According to DFT-PBE, AgInSn (Cm) (+2% biaxial strain in the (010) plane, other dimensions held) has a nearest-neighbor distance averaged over all atoms of 3.124 Å and a maximum first-shell bond length around silver of 3.191 Å.
According to rev-vdW-DF2, monoclinic Ga4SeTe5 (No. 8) (under 4 GPa pressure) has a V/N of 24.7 Å^3/atom.
At the DFT-PBEsol level, tetragonal TiZrBa2O6 (No. 123) (strained +2.4% in shear between [100] and [001]) shows a nearest-neighbor distance averaged over all atoms of 2.165 Å, a shortest bond length from O to its first coordination sphere of 1.937 Å and a maximum first-shell bond length around oxygen of 2.128 Å.
Experiment gives AlAs (F-43m) a smallest direct gap of 3.02 eV (at room temperature). At the PBE0@PBE level, AlAs shows a calculated minimum direct band gap of 3.199 eV.
According to DFT-PBEsol, VFeSi (F-43m) has a lowest zone-center optical phonon frequency (negative if imaginary) of 244.8 cm-1.
When La (α, P63/mmc) is measured, the density is 6.19 g/cm³. According to DFT-PBEsol, hcp La (P63/mmc) has a lattice constant a of 3.658 Å, a lattice constant c of 5.950 Å and a crystal density of 6.691 g cm⁻³.
At the DFT-PBE level, a sheet of Bi3AsSe6 (+1.2% uniaxial strain along a shortest lattice vector) (remark: doubtful) shows an orientationally averaged effective hole mass (harmonic average) of 1.377 m_0.
According to SCAN, Ag2TaNbO6 (R-3) (remark: doubtful: it includes the strain energy of another functional's geometry) has an E_f of -2.17 eV/atom.